{"compound": "YTaO4", "space_group": "I-4m2", "system": "(100) surface, t_film = 4.0 Å", "method": "HSE06@PBE", "electron affinity χ [eV]": 2.21}
{"compound": "RhCo", "space_group": "P-6m2", "system": "(11-20) surface, t_film = 9.2 Å", "method": "PBEsol", "D(E) averaged from about 0.2 eV below to about 0.2 eV above EF [states/eV per atom]": 1.398, "spin polarization ratio near the Fermi energy [%]": -31.21, "largest atomic spin magnetic moment [Bohr magnetons]": 2.020}
{"compound": "HfZrO4", "space_group": "Pc", "system": "(010) surface, 10.1 Å film", "method": "MACE-MPA-0 (machine-learned potential)", "γ_surf [J/m^2]": 1.50}
{"compound": "CdIn2Se4", "space_group": "P-42m", "system": "Na replacing Cd (Na_Cd), +1% (001) epitaxial strain, dopant fraction 1/4", "method": "PBEsol", "remark": "doubtful", "M_tot per cell [Bohr magnetons]": 0.065, "largest atomic spin magnetic moment [Bohr magnetons]": 0.006}
{"compound": "wurtzite InSb", "space_group": "P63mc", "system": "(10-10) surface, 12.2 Å film", "method": "PBE", "ionization energy [eV]": 4.54, "observed": "InSb (F-43m): ionisation energy = 4.77 eV (photothreshold)"}
{"compound": "rhombohedral SbI3", "space_group": "R-3", "system": "sheet, 2 layers", "method": "HSE06@PBE", "ionization energy [eV]": 6.42}
{"compound": "Fe2Ni3", "system": "slab cut parallel to the (001) plane, ~13 Å thick ({110} of the parent cubic lattice)", "method": "AM05", "net magnetic moment μ [μB/atom]": 1.50}
{"compound": "SnSb2S2Te2", "space_group": "R3m", "method": "optB88-vdW", "atomic volume [Å3/atom]": 30.0}
{"compound": "HgSnCO", "space_group": "R3m", "method": "SevenNet-0 (machine-learned potential)", "remark": "without LO-TO splitting", "highest optical phonon frequency at Γ [cm-1]": 630}
{"compound": "Al2InGa9N12", "space_group": "Cm", "method": "rev-vdW-DF2", "remark": "doubtful: it includes the strain energy of another functional's geometry", "alloy formation enthalpy from the Cm parent compounds InGa3N4 and AlGa3N4 [meV per atom]": -9.121}
{"compound": "TiMo2ReS8", "space_group": "Pmm2", "system": "P replacing S (P_S) (next to 2 Mo and 1 Ti), site fraction 1/16", "method": "PBE+D3(BJ)", "length of lattice vector a [Å]": 3.174, "cell parameter along the b axis [Å]": 11.64, "unit-cell parameter c [Å]": 5.521, "average distance from the impurity site to the 3 nearest atoms [Å]": 2.435, "ΔV/V (per-atom volumes) [%]": -0.597}
{"compound": "Hf2S3O", "space_group": "P21", "system": "(001) surface, t_film = 6.6 Å", "method": "CHGNet 0.3.0 (machine-learned potential)", "γ_surf [J/m^2]": 0.49}
{"compound": "HfSn2S5Se", "space_group": "Cm", "system": "2D form, thickness of 2 layers", "method": "r2SCAN+D3(BJ)", "direction-averaged hole mass mh (harmonic mean) [m0]": 0.394}
{"compound": "WMoGeSi3", "space_group": "Amm2", "system": "(010) surface, t_film = 4.6 Å", "method": "PBEsol", "average nearest-neighbour interatomic distance [Å]": 2.531, "film thickness t from the outermost nuclear positions [Å]": 2.932, "closest atom–atom distance [Å]": 2.497}
{"compound": "AlGaPAs", "space_group": "I212121", "method": "HSE06", "theoretical energy band gap [eV]": 2.05}
{"compound": "CuAl2-type Zr2Ni", "method": "r²SCAN", "D(E) averaged from about 0.4 eV below to about 0.4 eV above EF [states/eV per atom]": 1.073}
{"compound": "Ga2PSb", "space_group": "P3m1", "system": "neutral Ga vacancy (next to 3 P and 1 Sb), 36-atom cell, from the pure elements", "method": "PET-OMat-S (machine-learned potential)", "E_form [eV]": 2.30}
{"compound": "InGaAlAs3", "space_group": "Imm2", "system": "(010) surface, t_film = 4.2 Å", "method": "LDA", "electron affinity χ [eV]": 3.99}
{"compound": "SbGa2P2As", "space_group": "Imm2", "system": "(100) surface, 5.9 Å film", "method": "PBE", "γ_surf [J/m^2]": 0.58}
{"compound": "MoSiC2", "space_group": "P-4m2", "system": "Nb substituting for Mo, 1 in 8", "method": "r²SCAN", "D(E) averaged from about 0.4 eV below to about 0.4 eV above EF [states/eV per atom]": 0.615}
{"compound": "YSeH", "space_group": "P-6m2", "method": "LAK", "remark": "doubtful: it includes the strain energy of another functional's geometry", "formation energy [eV/atom]": -1.55}
{"compound": "Li2AuSn", "space_group": "F-43m", "method": "PBEsol", "length of lattice vector a [Å]": 6.437, "crystal density [g/cm³]": 8.209, "average nearest-neighbour interatomic distance [Å]": 2.787, "closest atom–atom distance [Å]": 2.787, "observed": "a = 6.438 Å (diffraction)"}
{"compound": "Cd3ZnS3Se", "space_group": "Ima2", "system": "Au replacing Zn (Au_Zn), site fraction 1/4", "method": "PBEsol", "length of lattice vector a [Å]": 8.123, "cell parameter along the b axis [Å]": 8.151, "unit-cell parameter c [Å]": 11.69, "average distance from the impurity site to the 4 nearest atoms [Å]": 2.478, "ΔV/V (per-atom volumes) [%]": 0.693}
{"compound": "HfTa3", "space_group": "Cmmm", "method": "PBEsol", "length of lattice vector a [Å]": 3.297, "cell parameter along the b axis [Å]": 4.733, "unit-cell parameter c [Å]": 9.462, "crystal density [g/cm³]": 16.23, "average nearest-neighbour interatomic distance [Å]": 2.819, "closest atom–atom distance [Å]": 2.797}